Computed values

According to PET-OMat-S (machine-learned potential), Zn2GeSiN4 (P2_1, No. 4) has a cell volume per atom of 11.1 Å³/atom.
According to GFN1-xTB (tight binding), Ge9Sn2Si (Cm, No. 8) has a cell volume per atom of 25.2 Å³/atom.
At the r2SCAN level, Ge (I4_1/amd, No. 141) shows a cell volume per atom of 22.8 Å³/atom. Experimentally, Ge (Fd-3m) has a volume of 22.64 Å³/atom (298 K, diffraction).
At the r2SCAN level, Al2InGaSe4 (I222, No. 23) shows a cell volume per atom of 25.0 Å³/atom.
At the r²SCAN+rVV10 level, B1 AlN shows a cell volume per atom of 8.2 Å³/atom. Measurements on AlN (P63mc) find a volume of 10.43 Å³/atom (diffraction).
According to r2SCAN, GaSb (I-4m2, No. 119) has a cell volume per atom of 23.4 Å³/atom.
At the MACE-MPA-0 (machine-learned potential) level, WMo2 (Fmmm, No. 69) shows a cell volume per atom of 15.8 Å³/atom.
At the PBEsol level, CoCuSi4 (R-3m, No. 166) shows a cell volume per atom of 13.4 Å³/atom.
At the PBEsol level, In5GaAs6 (Cm) shows a cell volume per atom of 27.3 Å³/atom.
At the PET-OMat-S (machine-learned potential) level, CrPtTe2 (P-3m1, No. 164) shows a cell volume per atom of 21.9 Å³/atom.
At the MACE-MPA-0+D3(BJ) (machine-learned potential) level, Mo3S4Te2 (Cm, No. 8) shows a cell volume per atom of 19.5 Å³/atom.
According to PET-OMAD-S+D3(BJ) (machine-learned potential), InAl2P3 (P3m1, No. 156) has a cell volume per atom of 21.4 Å³/atom.
At the PBEsol level, Y2Lu2O3S3 (Pm, No. 6) shows a cell volume per atom of 17.8 Å³/atom.
At the PBE level, InGa3Sb2As2 (Amm2, No. 38) shows a cell volume per atom of 28.3 Å³/atom.
At the PBE+D3(BJ) level, TaNbWSe6 (Cm) shows a cell volume per atom of 20.6 Å³/atom.
According to PBEsol, Pb2SSe (R-3m, No. 166) has a cell volume per atom of 27.0 Å³/atom.
At the PET-OMAD-S (machine-learned potential) level, NbRu2Al (Fm-3m, No. 225) shows a cell volume per atom of 14.3 Å³/atom. Measurements on it find a volume of 14.43 Å³/atom (diffraction).
At the PET-OMAD-S+D3(BJ) (machine-learned potential) level, β-GaS shows a cell volume per atom of 20.2 Å³/atom. Experimentally, it has a volume of 21.57 Å³/atom (diffraction).
According to PBE, zinc blende AlP (F-43m, No. 216) has a cell volume per atom of 20.9 Å³/atom.
According to LDA, Li2Bi2Se3S (Imm2) has a cell volume per atom of 22.4 Å³/atom.
According to SevenNet-l3i5+D3(BJ) (machine-learned potential), InSb3Se2Te4 (Cm, No. 8) has a cell volume per atom of 29.3 Å³/atom.
At the PET-OMat-S (machine-learned potential) level, Rb4Au7Sn2 (R-3m, No. 166) shows a cell volume per atom of 31.8 Å³/atom. As measured, Rb4Au7Sn2 (R-3m) has a volume of 29.88 Å³/atom (diffraction).
According to Stillinger-Weber (force field), CdHgS2 (P3m1, No. 156) has a cell volume per atom of 25.0 Å³/atom.
At the optB88-vdW level, diamond (C) shows a cell volume per atom of 5.7 Å³/atom. Experimentally, it has a volume of 5.67 Å³/atom (323 K, diffraction).